HISS+SOC gives Pb3Zn2Se5 (space group R3m) (at the lattice parameters of Pb3Zn2S5) a theoretical lowest direct band-gap energy E_dir of 0.920 eV.

HSE06 gives Ge3Si (space group P-4m2) (pressurized to 4 GPa) a theoretical lowest direct band-gap energy E_dir of 1.198 eV.

HSE06+D3(BJ) gives HfZrTiSe6 (space group P312) (pressurized to 2 GPa) (remark: doubtful: the gap is so narrow that the bands may be crossed or inverted) a theoretical lowest direct band-gap energy E_dir of 1.034 eV.

LDA gives RbLiZrF6 (space group P312) a theoretical lowest direct band-gap energy E_dir of 7.375 eV.

DD-RSH-CAM gives Mg3V2O8 (space group Cmce) (+1% biaxial strain in the (001) plane, other dimensions held) a theoretical lowest direct band-gap energy E_dir of 6.952 eV. Experiment gives unstrained Mg3V2O8 (Cmce) an optical gap of 3.85 eV (fundamental absorption boundary, optical absorption).

optB88-vdW predicts that Sn2ZrF8 (space group C2/m) (+2.4% biaxial strain in the (001) plane) has a theoretical lowest direct band-gap energy E_dir of 4.208 eV.

HSE06 gives Mg2ZnN2 (space group I4/mmm) (ε = +2% along [100], all other strain components zero) a theoretical lowest direct band-gap energy E_dir of 1.354 eV.

ωB97X gives Rb2PdF3Cl (space group Amm2) (+2.25% shear strain between [001] and [010]) a theoretical lowest direct band-gap energy E_dir of 9.019 eV.

HSE06 predicts that Hg2TiSe2S2 (space group Fmm2) has a theoretical lowest direct band-gap energy E_dir of 1.874 eV and a hole effective mass (harmonic mean over directions) of 0.658 mₑ.

revM06 predicts that Mg3BN3 (space group P6_3/mmc) ((0001) biaxial strain, ε∥ = -3%, ε⊥ = 0) has a theoretical lowest direct band-gap energy E_dir of 4.639 eV.

HSE06 gives MgZn2Se3 (space group P-4m2) a theoretical lowest direct band-gap energy E_dir of 2.706 eV.

HSE06 gives W2CrSe4Te2 (space group P3m1) (uniaxially strained by -1.2% along [0001]) (remark: not the ground state; doubtful) a theoretical lowest direct band-gap energy E_dir of 1.190 eV.

r2SCAN predicts that Au2ZnSiTe4 (space group I-4) (on the lattice of Ag2ZnSiTe4) (remark: doubtful: the gap is so narrow that the bands may be crossed or inverted) has a theoretical lowest direct band-gap energy E_dir of 0.044 eV.

HSE06 gives SrCd2O3 (space group Immm) (at the lattice parameters of SrZn2O3) a theoretical lowest direct band-gap energy E_dir of 2.698 eV.

HSE06 gives Hg2Zn5S4Se3 (space group R3m) a theoretical lowest direct band-gap energy E_dir of 0.745 eV.

HSE06+D3(BJ) gives HfZr2S4Se2 (space group P-3m1) a theoretical lowest direct band-gap energy E_dir of 1.980 eV and a hole effective mass (harmonic mean over directions) of 0.380 mₑ.

HSE06 gives Ra3Sr3Te2O4 (space group P-1) a theoretical lowest direct band-gap energy E_dir of 2.536 eV.

DD-r2SCANH predicts that Bi2Se2IBr (space group Pm) has a theoretical lowest direct band-gap energy E_dir of 2.510 eV.

AM05 gives TiS2 (space group C2/m) (on the lattice of ZrS2) a theoretical lowest direct band-gap energy E_dir of 0.309 eV.

r2SCAN predicts that RbHS (space group P21/m) (+1.5% biaxial strain in the (010) plane, other dimensions held) has a theoretical lowest direct band-gap energy E_dir of 3.602 eV.

mBJ gives PbGe2Te3 (space group Cm) (-2% biaxial strain in the (001) plane) a theoretical lowest direct band-gap energy E_dir of 1.043 eV.

DD-RSH-CAM predicts that Cs2TaSCl5 (space group I4mm) has a theoretical lowest direct band-gap energy E_dir of 5.144 eV.

HISS+SOC predicts that Th2N2Se (space group P-3m1) has a theoretical lowest direct band-gap energy E_dir of 2.876 eV.

LDA predicts that Sb2Se2Te (space group R-3m) has a theoretical lowest direct band-gap energy E_dir of 0.292 eV.

HSE06 predicts that La4Se3O4 (space group Amm2) (-2.4% isotropic strain within the (010) plane) has a theoretical lowest direct band-gap energy E_dir of 1.838 eV. Measurements on unstrained La4Se3O4 (Amm2) find a band gap of 1.89 eV (diffuse reflectance).

PBEsol predicts that FrScTe2 (space group P6_3/mmc) has a theoretical lowest direct band-gap energy E_dir of 1.058 eV.

SOGGA11-X gives Pb3SSeTe (space group P3m1) a theoretical lowest direct band-gap energy E_dir of 2.174 eV.

revTPSS predicts that MgZnSi2Sb3P (space group P1) (ε = +1.6% along [001], all other strain components zero) has a theoretical lowest direct band-gap energy E_dir of 0.763 eV.

LDA predicts that beta-Si3N4 (space group P63/m) has a theoretical lowest direct band-gap energy E_dir of 4.365 eV. As measured, Si3N4 (Fd-3m) has a band gap of 4.85 eV (powder, soft X-ray emission and absorption).

LDA predicts that α-SnS (space group Pnma) (uniaxially strained by -2% along [001]) has a theoretical lowest direct band-gap energy E_dir of 1.125 eV. When unstrained SnS (orthorhombic, Pnma) is measured, the smallest direct gap is 1.3 eV (bulk).

r2SCAN predicts that Sc2CSe (space group P6_3/mmc) (at the lattice parameters of Y2CSe) has a theoretical lowest direct band-gap energy E_dir of 1.104 eV.

optB86b-vdW gives In2Al2PAs3 (space group R3m) (under +3.38% shear between [1-100] and [11-20]) a theoretical lowest direct band-gap energy E_dir of 0.531 eV.